First-principles data

crystal & space group & system & expt. & method & remark & result \\
\hline
Ni4Cu3In7 & P3m1 & at 20 GPa & - & PBEsol & doubtful & theoretical energy band gap 0.0 eV \\
ZrTiSi$_{2}$ & P2$_{1}$/m & (100)-plane biaxial strain: -4.5%, cell clamped out of plane & - & PBEsol & - & DOS near E$_{F}$ (about ±0.2 eV) 0.293 states/eV per atom; E(ε) − E(0) 86.56 meV atom⁻¹; half-trace of the in-plane stress tensor (compression negative) -20.75 GPa \\
Mo3Ru3Al5 & Cm & -1.2% biaxial strain in the (001) plane & - & LDA & - & volume 14 Å³ per atom \\
ZnN2O6 & Pa-3 & +3% uniaxial strain along [111] & - & PET-MAD-S 1.6+D3(BJ) (machine-learned potential) & - & volume 12 Å³ per atom \\
AgNO$_{2}$ & Imm2 & uniaxial strain ∥ [100]: +2.4% & - & rVV10 & - & theoretical E$_{g}$^dir 1.672 eV \\
BP & - & sheet & - & PBE+D3(BJ) & - & EA 4.2 eV \\
AuPdSi$_{2}$ & Cmcm & - & - & PET-OMat-S (machine-learned potential) & doubtful: it relaxed to a cell whose proportions differ from the given one's by over 8%; without LO-TO splitting & maximum zone-center phonon frequency (no LO-TO splitting) 388 cm^-1 \\
W3TiSi8 & Immm & - & - & PET-OMat-S (machine-learned potential) & - & bulk modulus B 195 GPa \\
PbBi & P4/mmm & -3% (110) biaxial strain & - & SCAN & - & DOS near E$_{F}$ (about ±0.2 eV) 0.507 states/eV per atom; ⟨v$_{F}$⟩ 10.84 10⁵ m/s \\
W$_{6}$PtPd & P4/mmm & - & - & RPBE & - & theoretical energy band gap 0.0 eV \\
ZrS$_{2}$ & - & sheet & - & PBEsol & - & theoretical E$_{g}$^dir 1.125 eV \\
Sc$_{2}$Ti$_{2}$O$_{7}$ & C2/m & +1.5% (010) biaxial strain & - & r2SCAN & - & volume 13 Å³ per atom \\
zinc-blende AlAs & F$\bar{4}$3m & +2.4% strain along [001], no Poisson relaxation & unstrained AlAs (F-43m): band gap 2.17 eV (298 K) & GW (G₀W₀@PBE) & - & theoretical energy band gap 2.0 eV \\
B2 CoFe & Pm$\bar{3}$m & - & bulk modulus 188 GPa (300 K) & PBE & - & bulk modulus B 190 GPa \\
Sc$_{5}$InN$_{6}$ & C2/m & -1% (100) biaxial strain & - & PBEsol & - & theoretical energy band gap 0.4 eV \\
Ni$_{3}$In$_{2}$ & R$\bar{3}$m & shear strain of +2.4% between the [11$\bar{2}$0] and [1$\bar{1}$00] directions & - & PBE & - & theoretical energy band gap 0.0 eV \\